DFT results

We ran r2SCAN+D3(BJ)-ATM on Mg2CdZn3O6 [Cm] and found that its calculated VBM–CBM gap is 1.61 eV.
When InGa<sub>2</sub>B<sub>2</sub>P<sub>5</sub> [I-4m2] is calculated with PBE+D3(BJ), the calculated VBM–CBM gap is 0.46 eV.
We ran WC on the (110) surface of tin(II) sulfide [Pnma] (slab thickness = 3.8 Å) and found that its calculated VBM–CBM gap is 0.90 eV. In experiments on bulk SnS (orthorhombic, Pnma), the band gap is 1.08 eV.
When cubic aluminium phosphide is calculated with GW (G0W0 from PBE), the calculated VBM–CBM gap is 2.27 eV. In the lab, it shows a band gap of 2.45 eV (300 K, indirect).
When the (11-20) surface of IGZO [R3m] (slab thickness = 6.6 Å) is calculated with DFT-PBEsol, the calculated VBM–CBM gap is 1.59 eV. Experimentally, bulk InGaZnO4 (R-3m) has a band gap of 3.5 eV (single crystal).
We ran DFT-PBE on the (11-20) surface of CuPt-type In<sub>0.5</sub>Ga<sub>0.5</sub>As (slab thickness = 4.2 Å) and found that its calculated VBM–CBM gap is 1.72 eV. As measured, In0.5Ga0.5As (alloy, F-43m) has a band gap of 0.72 eV (polycrystal, 300 K, direct, n = 5e16 to 2.5e18 cm-3, photoconductivity).
We ran PBE+D3(BJ) on wurtzite mercuric telluride and found that its calculated VBM–CBM gap is 0.00 eV. Measurements on HgTe (phase not stated) find a band gap of 0.0 eV (zero-gap material).
When the (111) surface of diamond (carbon) (H-terminated 6.2 Å slab) is calculated with DFT-PBE, the calculated VBM–CBM gap is 2.90 eV. In the lab, bulk C (diamond, Fd-3m) shows a band gap of 5.47 eV (300 K).
When the (0001) surface of hcp zinc (slab thickness = 16.8 Å) is calculated with DFT-PBEsol, the calculated VBM–CBM gap is 0.00 eV. Measurements on bulk Zn (P63/mmc) find a band gap of 0 eV (a metal, no gap).
When γ-CsPbI3 [Pnma] is calculated with revPBE, the calculated VBM–CBM gap is 2.64 eV.
We ran DFT-HSE06 on LiFeN [P6<sub>3</sub>mc] and found that its calculated VBM–CBM gap is 0.93 eV.
When the (100) surface of silicon dioxide [Pna2<sub>1</sub>] (slab thickness = 10.3 Å) is calculated with DFT-PBE, the calculated VBM–CBM gap is 2.26 eV. Measurements on bulk SiO2 (phase not stated) find a band gap of 9.0 eV (indirect).
We ran HSE06@PBE on Si<sub>3</sub>Ge<sub>2</sub>Sn [Imm2] and found that its calculated VBM–CBM gap is 0.86 eV.
We ran HSE06@PBE on the (110) surface of zinc-blende Si<sub>0.5</sub>Sn<sub>0.5</sub> (H-terminated 8.5 Å slab) and found that its calculated VBM–CBM gap is 1.76 eV.
We ran DFT-PBE on zinc-blende CdSe [F-43m] and found that its calculated VBM–CBM gap is 0.60 eV. Measurements on it find a band gap of 1.71 eV (zinc blende).
We ran PBE+D3(BJ) on AlVSe2S2 [Pm] and found that its calculated VBM–CBM gap is 0.00 eV.